Simulation summary

Task: estimate the LDA result for In substituting for W in wolframite-type MgWO4 (P2/c) (1 in 4).
Answer: calculated largest energy gap near the Fermi level 2.720 eV and calculated E_LUMO − E_HOMO 0.000 eV
As measured, undoped MgWO4 (wolframite, monoclinic, P2/c) has a band gap of 4.06 eV.

Q: What does N12-SX give for the (110) surface of CsHSe (P21/m) (10.8 Å film)?
A: The calculated direct band gap is 3.541 eV.

Q: What does HSE06 give for ZnSrBaAs₂ (Cmc2₁)?
A: The calculated largest energy gap near the Fermi level is 1.103 eV and the calculated E_LUMO − E_HOMO is 1.103 eV.

Q: What does LDA give for the (010) surface plane of GaAuSe₂ (Pna2₁) (8.5 Å film) (remark: doubtful: it includes the strain energy of another functional's geometry)?
A: The specific surface energy is 0.26 J/m².

Task: estimate the r2SCAN result for the (11-20) surface plane of Ni₂PdSi₄ (R-3m) (9.1 Å film).
Answer: specific surface energy 1.59 J/m²

Task: estimate the r2SCAN result for indium incorporated on the germanium sublattice (In_{Ge}) in MnYGeO₅ (P-1) (1 in 4).
Answer: total spin magnetic moment of the cell 1 Bohr magnetons and largest on-site spin moment 3.372 Bohr magnetons

Task: estimate the PBEsol result for a neutral tellurium-on-platinum antisite (Te_{Pt}) (next to 4 Se and 2 Te) in a sheet of TaPt₃TeSe₇ (36-atom cell).
Answer: density of states N(E) averaged over approximately E_F ± 0.4 eV 0.397 states/eV per atom

Q: What does HSE06 give for a neutral boron vacancy (V_{B}) in Pt₂YbB (P6₂22) (36-atom cell)?
A: The density of states N(E) averaged over approximately E_F ± 0.4 eV is 0.652 states/eV per atom.

Q: What does HSE06 give for a (110) film of ZrCu2In (about 9 Å thick, with Au for the outermost Cu) (remark: doubtful: this k-mesh is coarse for a metal)?
A: The work function is 4.87 eV.

Q: What does r2SCAN+D3(BJ) give for a neutral palladium self-interstitial (Pdᵢ) in PdHF₆ (C2/m) (32-atom cell)?
A: The density of states N(E) averaged over approximately E_F ± 0.4 eV is 0.379 states/eV per atom.

Q: What does HSE06 give for Al₇Ti (P2/m)?
A: The density of states N(E) averaged over approximately E_F ± 0.4 eV is 0.375 states/eV per atom.

Q: What does PBEsol give for a (101) film of MoCr8 (about 8 Å thick ({310} on the underlying cubic axes))?
A: The a-axis length is 8.570 angstrom, the unit-cell edge length b is 9.034 angstrom, the average nearest-neighbor distance is 2.301 angstrom and the thickness between the outermost atoms is 6.873 angstrom.

Q: What does HSE06 give for ZnNi₂La₂ (Immm)?
A: The density of states N(E) averaged over approximately E_F ± 0.4 eV is 0.559 states/eV per atom.

Task: estimate the GFN1-xTB (tight binding) result for Zr5S8 (R-3m).
Answer: density of states N(E) averaged over approximately E_F ± 0.4 eV 2.060 states/eV per atom

Task: estimate the r2SCAN result for Ir2SnPb (Amm2).
Answer: density 14.53 g/cc, average nearest-neighbor distance 2.728 angstrom, average distance from Sn to its 6 nearest neighbors 2.715 angstrom and average distance from Pb to its 6 nearest neighbors 2.769 angstrom

Q: What does HSE06 give for SbGaO₂S (P4mm)?
A: The calculated band gap is 1.80 eV.

Q: What does BEEF-vdW give for the (11-20) surface plane of HgMnTe₂ (R-3m) (7.6 Å film)?
A: The calculated band gap is 0.00 eV.

Q: What does PBEsol0 give for a neutral Zr-on-Sn antisite in Ba2ZrSnO6 (Fm-3m) (40-atom cell)?
A: The calculated largest energy gap near the Fermi level is 6.162 eV and the calculated E_LUMO − E_HOMO is 6.162 eV.
Measurements on undoped BaZr0.5Sn0.5O3 (alloy, Pm-3m) find a band gap of 4.2 eV (UV-vis diffuse reflectance at room temperature).

Task: estimate the r2SCAN+SOC result for CsVCl6 (C2/m) (remark: doubtful).
Answer: hole effective mass m_h* harmonically averaged over directions 3.217 m₀

Q: What does HSE06 give for a neutral Fe vacancy (14-fold site) in FeCoAl (P3m1) (36-atom cell, from the pure elements) (remark: doubtful: it includes the strain energy of another functional's geometry)?
A: The formation enthalpy is 0.07 eV.

Task: estimate the r2SCAN result for Ge₃Si₂C (P3m1).
Answer: density of states N(E) averaged over approximately E_F ± 0.4 eV 0.089 states/eV per atom

Q: What does rev-vdW-DF2 give for W₂Ta₅Ti₅ (C2/m)?
A: The density of states N(E) averaged over approximately E_F ± 0.4 eV is 1.390 states/eV per atom.

Q: What does PET-MAD-S 1.6 (machine-learned potential) give for F substituting for B in MoAlB4 (Immm) (1 in 16)?
A: The substitution energy is 0.04 eV.

Task: estimate the PBEsol result for Ga19Pb2N9P12 (P1) (close pair) (remark: doubtful: the cells may differ in a second way, such as a distortion that only some of them made, so their differences needn't come from the stated change).
Answer: pair association energy (negative favors association) -2.636 eV